DFT results

formula; symmetry; case; theory; remark; result; measured
CoSn; P21/c; on the lattice of IrSn; r2SCAN; doubtful: the average over energy may be far from the value at the Fermi level itself, and can even change the other way; density of states within about 0.4 eV of the Fermi energy 0.787 states/eV per atom; -
Si3C2Ge; Cm; biaxially strained by +1.5% in the (001) plane, cell otherwise fixed; PBEsol; -; "density of states within about 0.4 eV of the Fermi energy 0.139 states/eV per atom; ΔE vs. the undeformed cell 5.769 meV/atom; average in-plane stress (tensile positive) 4.817 GPa"; -
Mg3CdHf4Co6; Pm; -; HSE06; -; density of states within about 0.4 eV of the Fermi energy 0.554 states/eV per atom; -
μ-Ta7Co6; -; at 6 gigapascals; r2SCAN; -; density of states within about 0.4 eV of the Fermi energy 0.943 states/eV per atom; -
Y6Ru4ZnCd; P4/mmm; at 2 gigapascals; r2SCAN; -; density of states within about 0.4 eV of the Fermi energy 0.591 states/eV per atom; -
Nb3VAu2; C2/m; -; MS-B86bl; -; density of states within about 0.4 eV of the Fermi energy 0.709 states/eV per atom; -
CoAlGe; Imma; -; PBEsol; -; "density of states within about 0.4 eV of the Fermi energy 0.625 states/eV per atom; energy relative to the ordered P4/nmm structure -19.33 meV/atom"; -
W2S; C2/m; -; r2SCAN; -; density of states within about 0.4 eV of the Fermi energy 0.493 states/eV per atom; -
ScCrO4; I41/amd; spins ferromagnetic; r2SCAN; -; "density of states within about 0.4 eV of the Fermi energy 0.323 states/eV per atom; spin polarization around the Fermi energy 99.81 %; maximum spin magnetic moment on a single atom 1.025 Bohr magnetons"; -
Mn2Pd4SiGe; Amm2; antiferromagnetic order between adjacent (100) planes; r2SCAN; -; "density of states within about 0.4 eV of the Fermi energy 0.325 states/eV per atom; maximum spin magnetic moment on a single atom 4.094 Bohr magnetons"; -
V2MoS8; Cmm2; -; TASK; -; density of states within about 0.4 eV of the Fermi energy 0.268 states/eV per atom; -
Al7P2As3Bi2; R3m; -0.8% biaxial strain in the (0001) plane; PBEsol; -; "density of states within about 0.4 eV of the Fermi energy 0.103 states/eV per atom; ΔE vs. the undeformed cell 1.354 meV/atom; average in-plane stress (tensile positive) -1.064 GPa"; -
NbW3S4Se4; Imm2; ε_[001] = +1%, uniaxial; vdW-DF-C09; -; density of states within about 0.4 eV of the Fermi energy 0.303 states/eV per atom; -
Cs2CrClBr5; I4mm; ferromagnetic; r2SCAN+SOC; -; "density of states within about 0.4 eV of the Fermi energy 1.042 states/eV per atom; maximum spin magnetic moment on a single atom 2.754 Bohr magnetons; maximum on-site orbital magnetic moment (absolute value) 0.019 Bohr magnetons"; -
YZnPb; P63/mmc; -1.5% biaxial strain in the (11-20) plane; HSE06; -; density of states within about 0.4 eV of the Fermi energy 0.138 states/eV per atom; -
ZrMn6Ge6; P6/mmm; 120° magnetic order; WC; -; "density of states within about 0.4 eV of the Fermi energy 0.951 states/eV per atom; maximum spin magnetic moment on a single atom 2.025 Bohr magnetons; relative total energy (ferromagnetic start = 0) 188.5 meV per Mn atom"; ZrMn6Ge6 (P6/mmm): ordered moment = 2.06 μB (for Mn, 300 K, neutron powder diffraction)
FePt4Pd; P4/mmm; UUD spin structure; r2SCAN-L; -; "density of states within about 0.4 eV of the Fermi energy 1.205 states/eV per atom; spin polarization around the Fermi energy -2.26 %; maximum spin magnetic moment on a single atom 3.062 Bohr magnetons; energy relative to the FM-initialized state 113.3 meV per Fe atom"; -
CoPtNi3Al5; I4mm; -1.5% biaxial strain in the (001) plane; r2SCAN; -; "density of states within about 0.4 eV of the Fermi energy 0.465 states/eV per atom; ΔE vs. the undeformed cell 2.804 meV/atom; average in-plane stress (tensile positive) -2.337 GPa"; -
IrGe4; P3121; -; HSE06; -; density of states within about 0.4 eV of the Fermi energy 0.161 states/eV per atom; -
Sc2Cu2S5; P42/m; -; PBEsol; -; density of states within about 0.4 eV of the Fermi energy 0.317 states/eV per atom; -
TaCo2B; P21/c; -; LDA; -; density of states within about 0.4 eV of the Fermi energy 0.823 states/eV per atom; -
VTi3S4Te4; P3m1; -; TPSS; -; "density of states within about 0.4 eV of the Fermi energy 0.572 states/eV per atom; spin polarization around the Fermi energy 8.60 %; maximum spin magnetic moment on a single atom 0.947 Bohr magnetons"; -
NbMo3Se6Te2; P3m1; at 2 GPa; rev-vdW-DF2; -; density of states within about 0.4 eV of the Fermi energy 0.311 states/eV per atom; -
Hf2TiNi4Ge4; Immm; ε_[010] = -0.8%, uniaxial; r2SCAN+rVV10; -; "density of states within about 0.4 eV of the Fermi energy 0.398 states/eV per atom; ΔE vs. the undeformed cell 0.656 meV/atom; uniaxial stress (+ tensile, − compressive) -1.705 GPa"; -